When Li2Zn2PAs [R3m] (+2.4% biaxial strain in the (0001) plane) is calculated with GGA-PBE, the lattice constant a is 4.246 Å, the lattice constant c is 20.11 Å, the density is 3.976 g/cm³, the mean distance to the nearest neighbour is 2.522 Å, the shortest distance from Zn to its first shell of neighbours is 2.465 Å and the longest distance from Zn to its first shell of neighbours is 2.989 Å.
We ran GGA-PBEsol on Ag2 Hf1 Pb1 S4 [No. 12] and found that its lattice constant a is 13.59 Å, its lattice constant b is 3.722 Å, its lattice constant c is 7.269 Å, its density is 6.878 g/cm³, its mean distance to the nearest neighbour is 2.612 Å and its β of the conventional cell is 106.6 °.
When Fe3 Ni5 Pd1 Pt3 [No. 6] is calculated with GGA-PBE, the lattice constant a is 5.274 Å, the lattice constant b is 3.711 Å, the lattice constant c is 8.329 Å, the density is 12.36 g/cm³, the mean distance to the nearest neighbour is 2.538 Å and the β of the conventional cell is 108.2 °.
We ran GGA-PBEsol on Co1 Ir1 Ru2 Si8 [No. 160] (under 6 GPa pressure) and found that its lattice constant a is 3.747 Å, its lattice constant c is 41.07 Å, its density is 6.764 g/cm³, its mean distance to the nearest neighbour is 2.351 Å, its shortest distance from Co to its first shell of neighbours is 2.223 Å and its longest distance from Co to its first shell of neighbours is 2.313 Å.
We ran PBE+U on Gd2 La5 Pt16 [No. 121] and found that its lattice constant a is 7.823 Å and its lattice constant c is 15.54 Å.
We ran GGA-PBE on Mo1 Si6 W2 [No. 21] (ε_[001] = +0.5%, uniaxial) and found that its lattice constant a is 4.607 Å, its lattice constant b is 7.987 Å, its lattice constant c is 6.665 Å, its density is 8.560 g/cm³, its mean distance to the nearest neighbour is 2.581 Å and its shortest distance from Mo to its first shell of neighbours is 2.590 Å.
When Sc2InGaO6 [R3] (-2.25% uniaxial strain along [11-20]) is calculated with GGA-PBE, the lattice constant a is 5.339 Å, the lattice constant c is 14.47 Å, the density is 5.252 g/cm³, the mean distance to the nearest neighbour is 2.026 Å, the shortest distance from In to its first shell of neighbours is 2.132 Å and the longest distance from In to its first shell of neighbours is 2.318 Å.
We ran GGA-PBEsol on CoPdNi2 [Pmm2] (+2.4% biaxial strain in the (010) plane) and found that its lattice constant a is 2.622 Å, its lattice constant b is 4.014 Å, its lattice constant c is 4.535 Å, its density is 9.834 g/cm³, its mean distance to the nearest neighbour is 2.480 Å and its shortest distance from Ni to its first shell of neighbours is 2.449 Å.
When Mn6 Sc1 Si3 Sn3 [No. 187] ((0001) biaxial strain, ε = +2.4%) is calculated with GGA-PBEsol, the lattice constant a is 5.214 Å, the lattice constant c is 8.391 Å, the density is 6.849 g/cm³, the mean distance to the nearest neighbour is 2.575 Å, the shortest distance from Mn to its first shell of neighbours is 2.497 Å and the longest distance from Mn to its first shell of neighbours is 2.706 Å.
When Cs2 I6 Pb1 Sn1 [No. 83] ((001) biaxial strain, ε = -2%) is calculated with GGA-PBEsol, the lattice constant a is 8.389 Å, the lattice constant c is 6.379 Å, the density is 5.005 g/cm³, the mean distance to the nearest neighbour is 3.243 Å, the shortest distance from Cs to its first shell of neighbours is 3.825 Å and the longest distance from Cs to its first shell of neighbours is 4.194 Å.
We ran rev-vdW-DF2 on B3 Ga3 N4 P2 [No. 156] (under 1.5 GPa pressure) and found that its lattice constant a is 2.807 Å, its lattice constant c is 20.33 Å, its density is 4.304 g/cm³, its mean distance to the nearest neighbour is 1.877 Å, its shortest distance from N to its first shell of neighbours is 1.621 Å and its longest distance from N to its first shell of neighbours is 1.866 Å.
We ran r²SCAN on As6 Ca5 Ga2 [No. 55] (under 1 GPa pressure) and found that its lattice constant a is 11.32 Å, its lattice constant b is 13.09 Å, its lattice constant c is 4.132 Å, its density is 4.282 g/cm³, its mean distance to the nearest neighbour is 2.675 Å and its shortest distance from Ga to its first shell of neighbours is 2.465 Å. As measured, As6 Ca5 Ga2 (Pbam) has a = 11.357, b = 13.224, c = 4.138 Å (diffraction, on the paper's own axes). As measured, As6 Ca5 Ga2 (orthorhombic, Pbam) at ambient pressure has a density of 4.218 g/cm³ (X-ray density).
We ran GGA-PBEsol on Hg1 Pb1 S1 Te1 [No. 160] and found that its lattice constant a is 4.795 Å, its lattice constant c is 18.70 Å, its density is 7.589 g/cm³ and its mean distance to the nearest neighbour is 2.723 Å.
We ran GGA-PBE on Cs2PdI2F4 [C2/m] (-0.5% uniaxial strain along [010]) (remark: doubtful: the cell may not be fully relaxed) and found that its lattice constant a is 10.88 Å, its lattice constant c is 8.844 Å, its density is 4.051 g/cm³, its mean distance to the nearest neighbour is 2.412 Å, its shortest distance from Pd to its first shell of neighbours is 1.983 Å and its longest distance from Pd to its first shell of neighbours is 1.983 Å.
We ran LDA on orthorhombic PtGe ((001) biaxial strain, ε = +1.5%) and found that its lattice constant a is 5.785 Å, its lattice constant b is 3.725 Å, its lattice constant c is 5.949 Å, its density is 13.87 g/cm³, its mean distance to the nearest neighbour is 2.474 Å and its shortest distance from Pt to its first shell of neighbours is 2.474 Å. In experiments on PtGe (Pnma), a = 5.732, b = 3.701, c = 6.088 Å (diffraction, on the paper's own axes).
We ran GGA-PBEsol on Ba1 K2 S2 [No. 164] (ε_[11-20] = +0.5%, uniaxial) and found that its lattice constant a is 4.808 Å, its lattice constant c is 7.900 Å, its density is 2.928 g/cm³, its mean distance to the nearest neighbour is 3.074 Å, its shortest distance from S to its first shell of neighbours is 3.032 Å and its longest distance from S to its first shell of neighbours is 3.309 Å.
When Bi3 Sb1 Se3 Te3 [No. 160] is calculated with PBE+D3(BJ), the lattice constant a is 4.236 Å, the lattice constant c is 58.35 Å, the density is 7.517 g/cm³, the mean distance to the nearest neighbour is 2.983 Å, the shortest distance from Bi to its first shell of neighbours is 2.893 Å and the longest distance from Bi to its first shell of neighbours is 3.200 Å.
We ran GGA-PBE on Ge1 Hf1 O4 [No. 88] and found that its lattice constant a is 4.900 Å, its lattice constant c is 10.64 Å, its density is 8.194 g/cm³ and its mean distance to the nearest neighbour is 1.853 Å. In the lab, it shows a = 4.849 Å (scheelite, X-ray diffraction).
We ran r²SCAN on cubic SrTiO3 (under 4.5 GPa pressure) and found that its lattice constant a is 3.878 Å, its density is 5.226 g/cm³ and its mean distance to the nearest neighbour is 2.099 Å. Experiment gives SrTiO3 (cubic perovskite, Pm-3m) at ambient pressure a = 3.904 Å (300 K, X-ray diffraction). Experiment gives SrTiO3 (perovskite, Pm-3m) at ambient pressure a density of 5.12 g/cm³ (from unit-cell volume).
We ran GGA-PBEsol on CaZrPt6B [P4mm] and found that its lattice constant a is 3.990 Å, its lattice constant c is 8.869 Å, its density is 15.43 g/cm³ and its mean distance to the nearest neighbour is 2.491 Å.
We ran GGA-PBE on Co5 Ge2 Si3 [No. 123] and found that its lattice constant a is 2.790 Å, its lattice constant c is 14.78 Å, its density is 7.564 g/cm³, its mean distance to the nearest neighbour is 2.425 Å, its shortest distance from Ge to its first shell of neighbours is 2.527 Å and its longest distance from Ge to its first shell of neighbours is 3.158 Å.
When Co1 Ge1 Ir1 Si1 [No. 4] (ε_[100] = +0.75%, uniaxial) is calculated with GGA-PBE, the lattice constant a is 4.673 Å, the lattice constant b is 4.768 Å, the lattice constant c is 4.780 Å, the density is 10.97 g/cm³, the mean distance to the nearest neighbour is 2.343 Å and the shortest distance from Ge to its first shell of neighbours is 2.369 Å.
We ran GGA-PBEsol on Cd1 In1 O4 Sc1 [No. 160] (under 10 GPa pressure) and found that its lattice constant a is 3.389 Å, its lattice constant c is 27.27 Å, its density is 6.174 g/cm³, its mean distance to the nearest neighbour is 2.064 Å, its shortest distance from Cd to its first shell of neighbours is 2.116 Å and its longest distance from Cd to its first shell of neighbours is 2.144 Å.
When SnO2 [P6422] is calculated with GGA-PBEsol, the lattice constant a is 5.980 Å, the lattice constant c is 6.588 Å, the density is 3.680 g/cm³, the mean distance to the nearest neighbour is 1.934 Å and the shortest distance from Sn to another atom is 1.934 Å. When SnO2 (rutile, P42/mnm) is measured, the density is 6.85 g/cm³.